Relaxed structures from a DFT study of interstitial N in LaAlO3 (R-3c)

They can include metastable forms and reference structures, such as a clean host or a free molecule. Learned potentials proposed many of the starting structures, and made any amorphous part.

A periodic cell (Al16La16NO48, charge -1), relaxed in HSE06:
81
Lattice="-5.3688 3.0997 8.7405 -5.3688 -3.0997 -8.7405 0 -6.1993 8.7405" pbc="T T T"
La -5.402 -3.109 -5.491
O -5.267 -4.52 -3.414
O -6.832 -2.33 -3.17
O -4.149 -1.978 -3.093
Al -5.392 -3.064 -2.179
O -3.953 -3.835 -1.173
La -5.36 -6.214 -1.084
O -6.63 -4.093 -1.142
La -8.076 -1.531 -1.105
La -2.696 -1.539 -1.082
O -5.524 -1.641 -0.938
Al -5.4 -0.006 0
O -8.045 -3.046 0.85
O -5.29 -7.686 1.02
La -5.341 -3.122 1.035
O -2.609 -3.025 0.981
O -4.122 -5.26 1.085
O -9.49 -0.877 1.132
O -6.83 -0.622 1.065
O -1.439 -0.607 1.086
O -6.795 -5.427 1.208
O -4.106 -0.785 1.18
Al -8.014 -1.708 2.094
Al -5.36 -6.183 2.216
Al -2.677 -1.559 2.177
O -6.57 -2.724 2.941
O -3.935 -6.81 3.22
O -9.295 -2.537 3.226
O -1.236 -2.308 3.158
La -5.257 0.051 3.246
O -6.641 -7.126 3.272
La -8.025 -4.671 3.278
La -2.69 -4.635 3.269
O -3.913 -2.493 3.272
O -2.741 -0.083 3.386
N -8.461 0.258 3.374
O -5.362 -4.793 3.474
O -7.441 -0.714 3.481
Al -5.382 -3.118 4.333
Al -8.049 -7.738 4.371
Al -10.728 -3.085 4.358
Al -2.721 -7.611 4.452
O -5.362 -1.45 5.264
O -8.014 -6.111 5.358
O -2.586 -6.018 5.363
O -4.14 0.952 5.443
La -5.394 -6.161 5.482
O -6.819 -3.698 5.463
O -1.428 -3.643 5.492
La -8.113 -1.529 5.514
La -2.705 -1.542 5.454
O -9.504 -3.867 5.58
O -4.126 -3.819 5.611
O -6.846 0.832 5.614
Al -5.406 -0.001 6.517
Al -8.065 -4.631 6.566
Al -2.689 -4.614 6.571
O -6.628 -5.388 7.54
O -3.965 -0.821 7.47
O -9.318 -5.58 7.642
O -3.953 -5.596 7.639
O -1.245 -5.397 7.557
La -5.395 -3.108 7.647
O -6.63 -0.953 7.632
O -8.137 -3.155 7.743
O -5.439 1.46 7.741
O -2.751 -3.208 7.805
Al -8.054 -1.558 8.744
Al -2.697 -1.568 8.71
Al -5.361 3.085 8.738
O -5.311 -4.578 9.735
La -2.683 -4.642 9.834
O -4.132 -2.159 9.827
La -5.368 0.005 9.82
La -8.083 -4.671 9.932
O -6.811 -2.335 9.945
Al -5.374 -3.084 10.933
O -3.921 -3.87 11.893
O -6.584 -3.99 12.059
O -5.431 -1.621 12.143
La -5.376 -3.077 14.201

A periodic cell (Al16La16NO48, charge -2, net moment 1 μB), relaxed in HSE06 with forces of up to 0.10 eV/Å left:
81
Lattice="-5.3688 3.0997 8.7405 -5.3688 -3.0997 -8.7405 0 -6.1993 8.7405" pbc="T T T"
La -5.286 -3.156 -5.569
Al -8.052 -1.572 -4.309
O -5.43 -2.015 -3.737
O -5.177 -4.651 -3.243
N -3.615 -2.349 -2.991
O -7.346 -2.659 -2.936
Al -5.353 -3.059 -2.21
La -5.319 -6.146 -1.064
La -8.042 -1.541 -1.083
O -5.54 -1.548 -1.071
O -6.592 -4.062 -1.034
La -2.67 -1.549 -1.045
O -4.037 -3.816 -0.894
Al -8.008 -4.644 0.018
Al -5.333 -0.002 0.011
O -9.389 -0.92 1.016
O -4.007 -0.902 1.035
O -5.111 -7.756 1.114
O -6.697 -5.574 1.057
O -7.823 -3.111 1.133
La -5.334 -3.113 1.072
O -2.438 -3.107 1.129
O -3.983 -5.325 1.21
O -6.682 -0.662 1.151
O -1.332 -0.64 1.172
Al -5.331 -6.215 2.227
Al -7.996 -1.548 2.185
Al -2.656 -1.545 2.208
O -6.741 -7.072 3.17
O -9.351 -2.416 3.219
O -3.988 -2.44 3.214
O -8.168 0.038 3.186
O -3.912 -6.799 3.344
La -8.009 -4.667 3.301
O -5.532 -4.634 3.286
La -2.651 -4.646 3.292
O -1.297 -2.215 3.349
La -5.335 0.025 3.306
O -2.853 0.007 3.292
O -6.665 -2.181 3.376
Al -10.696 -3.08 4.39
Al -5.337 -3.078 4.378
O -6.619 0.619 5.311
O -2.384 -6.127 5.447
O -9.347 -3.985 5.382
O -3.958 -3.964 5.385
O -4.23 1.044 5.427
O -7.815 -6.191 5.477
La -5.284 -6.101 5.503
O -5.137 -1.56 5.497
La -2.661 -1.627 5.492
La -8.035 -1.48 5.472
O -6.651 -3.767 5.557
O -1.28 -3.736 5.578
Al -5.346 0.035 6.536
Al -8.012 -4.639 6.563
Al -2.619 -4.638 6.581
O -9.35 -5.529 7.585
O -3.976 -5.528 7.586
O -6.676 -0.87 7.587
O -6.658 -5.269 7.749
O -8.202 -3.093 7.656
La -5.348 -3.075 7.655
O -2.869 -3.094 7.67
O -3.984 -0.621 7.72
O -5.55 1.566 7.659
O -1.292 -5.267 7.759
Al -10.708 -6.188 8.732
Al -8.027 -1.547 8.762
O -5.127 -4.642 9.843
O -6.674 -2.445 9.753
La -5.327 0.006 9.832
La -8.003 -4.646 9.855
La -2.637 -4.643 9.878
O -4.018 -2.17 9.895
Al -5.322 -3.084 10.93
O -6.64 -3.97 11.94
O -5.532 -1.525 12.016
O -3.96 -3.699 12.062
Al -7.977 -4.64 13.124
La -5.332 -3.069 14.2

A periodic cell (Al16La16NO48, charge -3), relaxed in HSE06:
81
Lattice="-5.3688 3.0997 8.7405 -5.3688 -3.0997 -8.7405 0 -6.1993 8.7405" pbc="T T T"
La -5.216 -3.127 -5.544
Al -7.861 -1.632 -4.226
O -5.996 -1.902 -3.96
O -5.266 -4.636 -3.271
N -3.774 -2.344 -3.046
O -7.416 -2.8 -2.67
Al -5.487 -2.978 -2.337
La -5.3 -6.129 -1.075
La -2.71 -1.607 -1.132
O -5.554 -1.53 -1.092
O -6.506 -4.086 -0.962
La -8.066 -1.495 -1.021
O -3.972 -3.839 -0.9
Al -7.978 -4.645 0.017
Al -5.327 0 0.013
O -6.619 -5.546 0.978
La -5.317 -3.125 1.025
O -9.353 -0.889 1.025
O -3.966 -0.873 1.023
O -5.101 -7.753 1.112
O -2.426 -3.108 1.13
O -3.916 -5.354 1.226
O -7.821 -3.113 1.158
O -6.645 -0.69 1.17
O -1.276 -0.654 1.212
Al -5.341 -6.189 2.191
Al -7.964 -1.555 2.213
Al -2.628 -1.539 2.202
O -6.882 -6.88 3.009
O -5.498 -4.602 3.248
O -9.368 -2.374 3.222
O -3.99 -2.396 3.213
O -8.125 0.046 3.189
La -7.998 -4.708 3.31
La -2.646 -4.652 3.285
O -1.313 -2.267 3.348
O -2.78 0.006 3.338
La -5.288 0.053 3.338
O -3.986 -6.833 3.363
O -6.677 -2.18 3.417
Al -10.693 -3.087 4.38
Al -5.344 -3.076 4.37
Al -8.015 1.543 4.409
O -6.604 0.656 5.316
O -9.317 -3.957 5.374
O -3.927 -3.969 5.355
O -7.805 -6.211 5.503
La -5.223 -6.152 5.478
O -2.408 -6.154 5.46
La -2.655 -1.691 5.458
O -5.124 -1.566 5.512
La -8.09 -1.409 5.504
O -4.184 1.011 5.45
O -6.604 -3.808 5.573
O -1.254 -3.786 5.576
Al -2.609 -4.656 6.585
Al -7.989 -4.64 6.562
Al -5.319 0.028 6.551
O -9.37 -5.514 7.569
O -3.996 -5.517 7.569
La -5.343 -3.081 7.638
O -2.861 -3.095 7.65
O -6.673 -0.857 7.566
O -8.165 -3.101 7.658
O -5.532 1.563 7.672
O -6.684 -5.282 7.79
O -1.315 -5.28 7.781
O -4.016 -0.654 7.792
Al -10.722 -6.181 8.738
Al -7.991 -1.55 8.762
O -6.612 -2.415 9.727
La -5.314 0.01 9.842
La -7.985 -4.632 9.856
O -5.137 -4.649 9.851
La -2.634 -4.628 9.872
O -3.946 -2.219 9.933
Al -5.312 -3.087 10.936
O -6.708 -3.925 11.919
O -5.505 -1.518 12.004
O -4.046 -3.741 12.108
La -5.298 -3.105 14.184

A periodic cell (Al16La16NO48, charge -2, net moment 1 μB), relaxed in HSE06:
81
Lattice="-5.3688 3.0997 8.7405 -5.3688 -3.0997 -8.7405 0 -6.1993 8.7405" pbc="T T T"
La -5.285 -3.155 -5.576
Al -8.043 -1.577 -4.301
O -5.471 -2.017 -3.75
O -5.175 -4.642 -3.259
N -3.646 -2.31 -2.998
O -7.362 -2.659 -2.909
Al -5.369 -3.054 -2.22
La -5.311 -6.148 -1.064
O -5.547 -1.561 -1.055
La -8.048 -1.535 -1.071
O -6.582 -4.08 -1.037
La -2.67 -1.557 -1.044
O -4.02 -3.82 -0.912
Al -8.006 -4.643 0.016
Al -5.333 -0.002 0.011
O -9.394 -0.914 1.028
O -4.012 -0.895 1.048
O -5.113 -7.747 1.099
O -6.701 -5.56 1.065
O -7.818 -3.097 1.118
La -5.331 -3.117 1.067
O -2.438 -3.098 1.115
O -3.991 -5.309 1.21
O -6.688 -0.643 1.156
O -1.338 -0.628 1.171
Al -5.334 -6.213 2.223
Al -7.992 -1.549 2.189
Al -2.655 -1.545 2.209
O -6.745 -7.073 3.152
O -3.979 -2.453 3.213
O -9.345 -2.43 3.216
O -8.168 0.024 3.207
O -3.91 -6.809 3.328
La -8.005 -4.675 3.301
O -5.527 -4.643 3.301
La -2.651 -4.642 3.29
O -1.289 -2.224 3.336
La -5.334 0.023 3.315
O -2.845 -0.002 3.307
O -6.659 -2.189 3.366
Al -10.694 -3.081 4.387
Al -5.339 -3.078 4.378
O -6.641 0.622 5.336
O -2.385 -6.11 5.424
O -9.348 -3.982 5.39
O -3.963 -3.954 5.402
O -4.24 1.049 5.418
O -7.81 -6.188 5.464
La -5.271 -6.111 5.504
La -2.661 -1.627 5.49
La -8.045 -1.468 5.477
O -5.138 -1.55 5.485
O -6.658 -3.754 5.557
O -1.28 -3.723 5.582
Al -5.344 0.035 6.537
Al -8.006 -4.64 6.562
Al -2.616 -4.638 6.581
O -9.343 -5.541 7.581
O -3.965 -5.547 7.583
O -6.666 -0.886 7.59
O -6.649 -5.273 7.739
O -1.285 -5.277 7.744
O -8.196 -3.104 7.67
La -5.349 -3.073 7.656
O -2.871 -3.106 7.686
O -3.982 -0.63 7.714
O -5.544 1.554 7.674
Al -10.709 -6.187 8.73
Al -8.024 -1.549 8.762
O -5.121 -4.631 9.826
O -6.681 -2.442 9.769
La -5.325 0 9.835
La -8.002 -4.646 9.854
La -2.635 -4.637 9.88
O -4.02 -2.155 9.901
Al -5.318 -3.085 10.931
O -6.631 -3.99 11.938
O -5.532 -1.537 12.032
O -3.955 -3.706 12.053
Al -7.977 -4.635 13.12
La -5.333 -3.066 14.198

A periodic cell (Al16La16NO48, charge +3), relaxed in DD-RSH-CAM with forces of up to 0.19 eV/Å left:
81
Lattice="-5.3688 3.0997 8.7405 -5.3688 -3.0997 -8.7405 0 -6.1993 8.7405" pbc="T T T"
La -5.469 -3.092 -5.472
O -5.27 -4.532 -3.415
O -6.9 -2.366 -3.158
O -4.313 -1.969 -3.244
Al -5.405 -3.06 -2.19
O -3.905 -3.768 -1.213
La -5.404 -6.201 -1.083
O -6.592 -4.061 -1.114
La -8.04 -1.55 -1.112
O -5.534 -1.606 -0.959
La -2.751 -1.517 -1.024
Al -8.028 -4.636 -0.032
O -7.938 -3.024 0.948
O -5.322 -7.684 1.009
O -4.127 -5.246 1.042
La -5.377 -3.134 1.048
O -2.539 -3.085 1.005
O -3.98 -0.841 1.032
O -1.357 -0.67 1.064
O -6.806 -5.454 1.166
O -9.433 -0.779 1.223
O -6.771 -0.566 1.188
Al -8.005 -1.638 2.138
Al -2.57 -1.601 2.124
Al -5.373 -6.162 2.17
O -3.943 -6.867 3.115
La -4.973 -0.131 3.066
La -2.692 -4.531 3.23
O -9.285 -2.528 3.248
O -3.912 -2.406 3.223
O -6.628 -2.3 3.181
O -1.212 -2.342 3.155
O -6.619 -7.073 3.311
La -8.014 -4.654 3.252
O -5.435 -4.662 3.334
O -2.595 -0.066 3.306
O -8.166 -0.049 3.636
N -6.962 0.394 4.109
Al -5.375 -3.058 4.348
Al -8.06 -7.723 4.368
Al -3.083 -7.459 4.496
O -8.048 -6.134 5.389
O -2.578 -6.043 5.354
O -5.294 -1.498 5.383
O -4.21 0.921 5.364
La -5.531 -6.054 5.498
O -4.113 -3.864 5.508
O -6.801 -3.776 5.468
O -1.414 -3.676 5.465
La -2.652 -1.558 5.479
O -7.064 0.616 5.456
O -9.499 -3.896 5.55
La -8.122 -1.744 5.56
Al -2.699 -4.616 6.53
Al -8.096 -4.663 6.573
Al -5.288 -0.071 6.558
O -3.881 -0.713 7.532
O -3.998 -5.551 7.587
O -6.683 -5.374 7.604
O -1.286 -5.381 7.573
La -5.335 -3.108 7.608
O -6.581 -0.964 7.648
O -5.483 1.476 7.644
O -9.342 -5.568 7.652
O -2.77 -3.154 7.72
O -8.156 -3.146 7.709
Al -5.39 -6.18 8.716
Al -8.041 -1.551 8.734
La -8.077 -4.648 9.757
O -5.241 -4.59 9.763
La -2.603 -4.619 9.762
O -4.096 -2.099 9.784
La -5.346 0.051 9.788
O -6.82 -2.486 9.99
Al -5.225 -3.038 10.805
O -3.925 -3.865 11.867
O -5.493 -1.747 12.131
O -6.805 -4.54 12.293
Al -5.368 -0.006 13.092
La -5.329 -3.056 14.241
Al -5.37 -3.094 17.467

A periodic cell (Al16La16NO48, charge +2, net moment 1 μB), relaxed in DD-RSH-CAM with forces of up to 0.12 eV/Å left:
81
Lattice="-5.3688 3.0997 8.7405 -5.3688 -3.0997 -8.7405 0 -6.1993 8.7405" pbc="T T T"
La -5.386 -3.074 -5.46
Al -2.7 -1.555 -4.388
O -5.227 -4.556 -3.295
O -6.834 -2.363 -3.229
O -4.114 -2.147 -3.224
Al -5.471 -3.008 -2.233
La -2.517 -1.242 -1.303
La -5.401 -6.238 -1.081
O -6.572 -4.009 -1.068
O -5.545 -1.565 -1.065
La -8.07 -1.526 -1.112
O -3.764 -3.8 -0.989
Al -5.363 -9.292 0.016
N -3.662 -2.901 -0.026
Al -5.373 -0.024 0.008
O -2.668 -3.16 0.802
O -5.319 -7.694 1.015
O -8.071 -3.033 1.031
O -4.075 -5.308 1.085
O -6.822 -0.661 1.127
O -1.477 -0.624 1.069
O -6.805 -5.423 1.179
O -9.514 -0.792 1.194
O -4.123 -0.729 1.23
La -5.652 -3.095 1.265
Al -5.365 -6.195 2.18
Al -8.124 -1.521 2.215
Al -2.723 -1.426 2.238
O -1.294 -2.31 3.114
O -3.963 -6.937 3.223
O -3.949 -2.486 3.208
O -6.642 -7.109 3.272
La -8.092 -4.678 3.309
O -5.468 -4.682 3.346
La -2.706 -4.674 3.303
O -9.352 -2.463 3.283
O -6.706 -2.271 3.273
La -5.373 0.032 3.282
O -8.182 -0.046 3.364
O -2.763 -0.038 3.395
Al -5.36 -3.095 4.385
Al -0.006 -3.088 4.369
O -5.253 -1.481 5.348
O -7.98 -6.135 5.381
O -2.58 -6.108 5.368
O -1.427 -3.668 5.448
La -8.002 -1.57 5.4
La -5.411 -6.177 5.466
O -9.479 -3.923 5.532
O -4.09 -3.892 5.51
O -6.772 -3.732 5.487
La -2.712 -1.523 5.47
O -6.81 0.713 5.541
O -4.127 0.953 5.468
Al -2.672 -4.569 6.519
Al -8.053 -4.661 6.565
Al -5.361 -0.023 6.557
O -1.24 -5.356 7.537
O -3.903 -0.727 7.546
O -9.321 -5.599 7.649
O -3.948 -5.51 7.619
O -6.64 -5.382 7.591
La -5.31 -3.172 7.636
O -6.567 -1.056 7.646
O -8.171 -3.215 7.712
O -2.737 -3.139 7.718
O -5.459 1.473 7.746
Al -7.905 -1.826 8.748
Al -2.695 -1.556 8.725
O -5.315 -4.593 9.75
O -4.112 -2.191 9.822
La -5.291 0 9.825
La -8.066 -4.713 9.862
La -2.716 -4.62 9.85
O -6.78 -2.387 9.969
Al -5.375 -3.115 10.927
O -3.95 -3.834 11.943
O -6.637 -4.043 12.026
O -5.44 -1.617 12.109
Al -2.695 -4.64 13.111
La -5.307 -3.074 14.161

A periodic cell (Al16La16NO48, charge +1), relaxed in DD-RSH-CAM:
81
Lattice="-5.3688 3.0997 8.7405 -5.3688 -3.0997 -8.7405 0 -6.1993 8.7405" pbc="T T T"
La -5.384 -3.085 -5.457
O -5.231 -4.569 -3.306
O -4.131 -2.14 -3.266
O -6.831 -2.385 -3.22
Al -5.435 -3.029 -2.21
La -2.512 -1.345 -1.278
La -5.387 -6.218 -1.08
O -6.58 -4.029 -1.072
O -3.78 -3.783 -1.072
O -5.569 -1.55 -1.086
La -8.058 -1.534 -1.105
Al -5.361 -9.284 0.014
N -3.727 -2.811 -0.012
Al -5.368 -0.028 0.007
O -2.616 -3.106 0.846
O -5.303 -7.68 1.005
O -8.077 -3.03 1.019
O -4.104 -5.281 1.089
O -6.821 -0.645 1.124
O -1.454 -0.601 1.091
O -6.826 -5.442 1.192
O -9.512 -0.79 1.194
La -5.624 -3.148 1.267
O -4.125 -0.703 1.252
Al -5.369 -6.204 2.184
Al -8.114 -1.525 2.209
Al -2.718 -1.463 2.212
O -1.284 -2.312 3.131
O -3.947 -6.923 3.203
O -3.947 -2.495 3.229
O -6.628 -7.132 3.276
La -8.096 -4.673 3.308
La -2.705 -4.663 3.289
O -9.348 -2.471 3.282
O -6.705 -2.264 3.283
La -5.369 0.018 3.276
O -5.481 -4.694 3.362
O -2.762 -0.059 3.397
O -8.182 -0.046 3.362
Al -2.699 -7.748 4.345
Al -5.365 -3.096 4.393
Al -0.006 -3.093 4.37
Al -2.688 1.548 4.37
O -5.242 -1.483 5.349
O -7.966 -6.135 5.377
O -2.579 -6.114 5.358
La -8.008 -1.547 5.423
La -5.397 -6.188 5.483
O -9.483 -3.931 5.535
O -4.101 -3.906 5.523
O -6.782 -3.716 5.494
O -1.429 -3.676 5.456
La -2.699 -1.533 5.463
O -6.799 0.703 5.525
O -4.126 0.958 5.463
Al -2.676 -4.599 6.531
Al -8.053 -4.653 6.568
Al -5.345 -0.03 6.551
O -1.233 -5.356 7.546
O -3.893 -0.731 7.535
O -9.313 -5.597 7.646
O -3.944 -5.536 7.626
O -6.639 -5.365 7.593
La -5.326 -3.161 7.642
O -6.55 -1.045 7.64
O -8.175 -3.192 7.726
O -2.749 -3.152 7.729
O -5.439 1.47 7.745
Al -7.954 -1.738 8.746
Al -2.702 -1.559 8.727
O -5.315 -4.58 9.742
La -8.06 -4.693 9.849
La -2.718 -4.643 9.841
O -4.131 -2.176 9.818
La -5.319 0.008 9.817
O -6.804 -2.382 9.957
Al -5.38 -3.11 10.922
O -3.938 -3.834 11.933
O -6.628 -4.049 12.018
O -5.447 -1.624 12.113
La -5.326 -3.079 14.171

A periodic cell (Al16La16NO48, net moment 1 μB), relaxed in DD-RSH-CAM with forces of up to 0.16 eV/Å left:
81
Lattice="-5.3688 3.0997 8.7405 -5.3688 -3.0997 -8.7405 0 -6.1993 8.7405" pbc="T T T"
La -5.502 -3.107 -5.514
O -5.239 -4.509 -3.449
O -6.813 -2.321 -3.186
O -4.128 -1.983 -3.128
Al -5.368 -3.071 -2.203
O -6.625 -4.088 -1.161
O -3.936 -3.863 -1.2
La -5.374 -6.213 -1.077
La -8.056 -1.543 -1.122
La -2.693 -1.534 -1.074
O -5.481 -1.653 -0.947
Al -2.684 -4.651 0.015
Al -10.719 -0.019 0.009
Al -5.398 -0.014 -0.001
O -8.041 -3.06 0.833
O -5.277 -7.684 1.024
La -5.35 -3.126 1.041
O -2.625 -3.019 0.975
O -4.119 -5.256 1.075
O -6.824 -0.636 1.063
O -1.431 -0.61 1.1
O -6.788 -5.42 1.195
O -9.472 -0.839 1.189
O -4.105 -0.775 1.184
Al -8.026 -1.753 2.06
Al -5.353 -6.176 2.211
Al -2.692 -1.565 2.171
O -6.593 -2.634 2.979
O -3.913 -6.775 3.213
O -9.299 -2.577 3.201
O -1.246 -2.317 3.158
O -6.65 -7.12 3.266
La -8.024 -4.685 3.271
La -2.688 -4.616 3.265
O -3.932 -2.478 3.264
La -5.262 0.03 3.255
O -5.395 -4.768 3.45
O -7.603 -0.631 3.42
O -2.743 -0.086 3.385
N -8.501 0.315 3.448
Al -5.385 -3.112 4.33
Al -8.058 -7.738 4.374
Al -10.715 -3.087 4.359
Al -2.695 -7.544 4.493
O -5.406 -1.442 5.258
O -8.027 -6.116 5.354
O -2.572 -5.99 5.37
O -4.131 0.936 5.449
La -5.395 -6.155 5.474
O -6.806 -3.714 5.478
O -1.406 -3.633 5.509
La -2.704 -1.549 5.462
O -9.481 -3.853 5.592
O -4.113 -3.805 5.597
La -8.06 -1.614 5.596
O -6.833 0.849 5.624
Al -5.399 0.003 6.529
Al -8.059 -4.655 6.567
Al -2.678 -4.609 6.572
O -6.635 -5.417 7.539
O -3.969 -0.846 7.467
O -3.955 -5.585 7.634
O -1.24 -5.409 7.567
O -6.633 -0.957 7.634
O -9.309 -5.584 7.652
La -5.365 -3.117 7.657
O -8.109 -3.178 7.765
O -2.74 -3.209 7.8
O -5.407 1.449 7.771
Al -2.693 -1.576 8.702
O -5.328 -4.577 9.724
La -2.697 -4.64 9.826
O -4.124 -2.173 9.839
La -5.37 -0.009 9.823
La -8.08 -4.634 9.855
O -6.811 -2.328 9.951
Al -5.384 -3.099 10.941
O -3.94 -3.894 11.901
O -6.608 -4.041 12.037
O -5.443 -1.649 12.167
La -5.362 -3.081 14.217

A periodic cell (Al16La16NO48, charge -1), relaxed in DD-RSH-CAM:
81
Lattice="-5.3688 3.0997 8.7405 -5.3688 -3.0997 -8.7405 0 -6.1993 8.7405" pbc="T T T"
La -5.405 -3.106 -5.494
O -5.273 -4.519 -3.416
O -6.829 -2.324 -3.169
O -4.148 -1.979 -3.091
Al -5.39 -3.06 -2.18
O -3.956 -3.839 -1.173
La -5.355 -6.21 -1.083
O -6.63 -4.086 -1.142
La -8.075 -1.528 -1.104
La -2.694 -1.537 -1.081
O -5.512 -1.641 -0.937
Al -5.402 -0.007 0.002
O -8.05 -3.053 0.854
O -5.291 -7.687 1.022
La -5.343 -3.128 1.038
O -2.618 -3.023 0.98
O -4.117 -5.265 1.084
O -9.487 -0.874 1.133
O -6.829 -0.635 1.055
O -1.435 -0.61 1.089
O -6.791 -5.427 1.208
O -4.108 -0.782 1.186
Al -8.009 -1.718 2.09
Al -5.358 -6.182 2.22
Al -2.678 -1.559 2.179
O -6.571 -2.719 2.949
O -3.94 -6.81 3.223
O -9.297 -2.533 3.223
O -1.236 -2.311 3.156
La -5.267 0.054 3.25
O -6.644 -7.124 3.274
La -8.021 -4.67 3.28
La -2.689 -4.638 3.267
O -3.915 -2.491 3.272
O -2.744 -0.086 3.389
N -8.457 0.266 3.377
O -5.36 -4.791 3.472
O -7.456 -0.717 3.465
Al -5.382 -3.121 4.333
Al -8.049 -7.738 4.372
Al -10.725 -3.087 4.356
Al -2.72 -7.606 4.455
O -5.367 -1.451 5.266
O -8.023 -6.11 5.357
O -2.595 -6.021 5.368
O -4.139 0.947 5.44
La -5.395 -6.161 5.482
O -6.816 -3.703 5.463
O -1.424 -3.651 5.488
La -8.112 -1.53 5.508
La -2.706 -1.544 5.454
O -9.503 -3.863 5.581
O -4.123 -3.816 5.612
O -6.842 0.834 5.613
Al -5.404 0.001 6.519
Al -8.065 -4.629 6.566
Al -2.688 -4.616 6.57
O -6.631 -5.393 7.538
O -3.966 -0.824 7.47
O -9.32 -5.573 7.643
O -3.956 -5.59 7.644
O -1.245 -5.398 7.56
La -5.396 -3.105 7.647
O -6.633 -0.946 7.63
O -8.127 -3.154 7.741
O -5.432 1.46 7.741
O -2.742 -3.205 7.799
Al -8.054 -1.558 8.742
Al -2.695 -1.569 8.709
Al -5.359 3.083 8.739
O -5.325 -4.579 9.735
La -2.685 -4.643 9.833
O -4.128 -2.167 9.825
La -5.367 0.004 9.819
La -8.083 -4.675 9.938
O -6.807 -2.328 9.941
Al -5.374 -3.083 10.932
O -3.925 -3.878 11.894
O -6.584 -3.976 12.058
O -5.419 -1.621 12.142
La -5.38 -3.082 14.203

A periodic cell (Al16La16NO48, charge -3), relaxed in DD-RSH-CAM:
81
Lattice="-5.3688 3.0997 8.7405 -5.3688 -3.0997 -8.7405 0 -6.1993 8.7405" pbc="T T T"
La -5.211 -3.129 -5.554
Al -7.847 -1.646 -4.21
O -6.003 -1.905 -3.961
O -5.274 -4.637 -3.265
N -3.783 -2.345 -3.054
O -7.413 -2.798 -2.674
Al -5.513 -2.964 -2.36
La -5.299 -6.118 -1.076
La -2.711 -1.611 -1.128
O -5.554 -1.528 -1.099
O -6.511 -4.078 -0.953
La -8.068 -1.495 -1.014
O -3.954 -3.85 -0.88
Al -7.976 -4.645 0.018
Al -5.328 -0.002 0.012
O -6.612 -5.542 0.975
La -5.316 -3.127 1.02
O -9.352 -0.888 1.023
O -3.962 -0.876 1.019
O -5.109 -7.756 1.114
O -2.425 -3.115 1.145
O -3.906 -5.37 1.226
O -7.829 -3.115 1.165
O -6.641 -0.703 1.165
O -1.273 -0.659 1.213
Al -5.341 -6.188 2.189
Al -7.96 -1.556 2.216
Al -2.625 -1.539 2.204
O -6.88 -6.862 3.007
O -5.487 -4.596 3.242
O -9.373 -2.361 3.228
O -3.99 -2.381 3.22
O -8.118 0.047 3.184
La -8.001 -4.709 3.306
La -2.646 -4.651 3.286
O -2.775 0.016 3.331
La -5.283 0.058 3.337
O -3.989 -6.834 3.364
O -1.317 -2.261 3.357
O -6.681 -2.183 3.419
Al -10.696 -3.084 4.379
Al -5.347 -3.075 4.365
Al -8.012 1.544 4.407
O -6.604 0.66 5.318
O -9.318 -3.958 5.374
O -3.926 -3.966 5.355
O -4.185 1 5.447
O -7.814 -6.219 5.509
La -5.223 -6.15 5.473
O -2.41 -6.155 5.463
La -2.66 -1.694 5.458
O -5.133 -1.572 5.517
La -8.093 -1.406 5.51
O -6.6 -3.828 5.566
O -1.253 -3.79 5.576
Al -2.606 -4.659 6.587
Al -7.989 -4.642 6.563
Al -5.319 0.03 6.55
O -9.373 -5.51 7.569
O -4.002 -5.513 7.567
La -5.339 -3.08 7.637
O -2.855 -3.094 7.645
O -6.669 -0.849 7.571
O -8.154 -3.104 7.656
O -5.528 1.568 7.667
O -6.687 -5.287 7.79
O -1.317 -5.283 7.782
O -4.016 -0.654 7.794
Al -10.725 -6.18 8.736
Al -7.982 -1.554 8.768
O -6.606 -2.416 9.724
La -5.312 0.012 9.841
O -5.145 -4.653 9.852
La -7.988 -4.639 9.857
La -2.635 -4.624 9.878
O -3.941 -2.227 9.928
Al -5.314 -3.084 10.933
O -6.713 -3.914 11.918
O -5.506 -1.51 11.998
O -4.061 -3.73 12.103
La -5.293 -3.111 14.183

A periodic cell (Al16La16NO48, charge -2, net moment 1 μB), relaxed in DD-RSH-CAM with forces of up to 0.18 eV/Å left:
81
Lattice="-5.3688 3.0997 8.7405 -5.3688 -3.0997 -8.7405 0 -6.1993 8.7405" pbc="T T T"
La -5.281 -3.15 -5.573
Al -8.052 -1.579 -4.299
O -5.468 -2.023 -3.74
O -5.179 -4.645 -3.252
N -3.635 -2.317 -3.003
O -7.37 -2.652 -2.915
Al -5.37 -3.051 -2.224
La -5.312 -6.145 -1.066
O -5.542 -1.563 -1.056
La -8.047 -1.538 -1.071
O -6.588 -4.072 -1.035
La -2.67 -1.555 -1.04
O -4.02 -3.829 -0.908
Al -8.005 -4.644 0.017
Al -5.334 -0.004 0.01
O -9.391 -0.906 1.03
O -4.008 -0.89 1.046
O -5.122 -7.747 1.1
O -6.696 -5.554 1.066
O -7.828 -3.099 1.12
La -5.331 -3.115 1.066
O -2.442 -3.098 1.119
O -3.987 -5.317 1.207
O -6.685 -0.653 1.152
O -1.336 -0.63 1.172
Al -5.332 -6.212 2.223
Al -7.991 -1.551 2.189
Al -2.655 -1.543 2.211
O -6.745 -7.062 3.158
O -9.347 -2.422 3.22
O -3.98 -2.446 3.217
O -8.157 0.021 3.203
O -3.91 -6.813 3.325
La -8.004 -4.679 3.302
O -5.519 -4.643 3.3
La -2.653 -4.645 3.29
O -1.292 -2.223 3.339
La -5.337 0.021 3.314
O -2.845 0.003 3.302
O -6.661 -2.199 3.364
Al -10.695 -3.078 4.388
Al -5.338 -3.079 4.378
O -6.635 0.628 5.334
O -2.386 -6.107 5.424
O -9.348 -3.976 5.392
O -3.964 -3.954 5.403
O -4.243 1.044 5.415
O -7.824 -6.187 5.466
La -5.274 -6.12 5.501
O -5.145 -1.553 5.486
La -2.662 -1.623 5.49
La -8.04 -1.471 5.476
O -6.656 -3.768 5.551
O -1.28 -3.724 5.58
Al -5.347 0.037 6.533
Al -8.008 -4.64 6.563
Al -2.615 -4.638 6.58
O -9.346 -5.534 7.585
O -3.968 -5.543 7.583
O -6.667 -0.879 7.593
O -6.652 -5.282 7.735
O -1.289 -5.283 7.743
O -8.187 -3.103 7.668
La -5.349 -3.078 7.652
O -2.864 -3.106 7.684
O -3.987 -0.635 7.713
O -5.539 1.556 7.674
Al -10.709 -6.185 8.73
Al -8.024 -1.549 8.764
O -5.128 -4.632 9.825
O -6.675 -2.434 9.767
La -5.322 0.006 9.837
La -8.003 -4.646 9.855
La -2.632 -4.634 9.886
O -4.019 -2.162 9.896
Al -5.318 -3.084 10.931
O -6.63 -3.983 11.939
O -3.961 -3.71 12.05
O -5.527 -1.534 12.03
Al -7.972 -4.634 13.117
La -5.331 -3.065 14.199
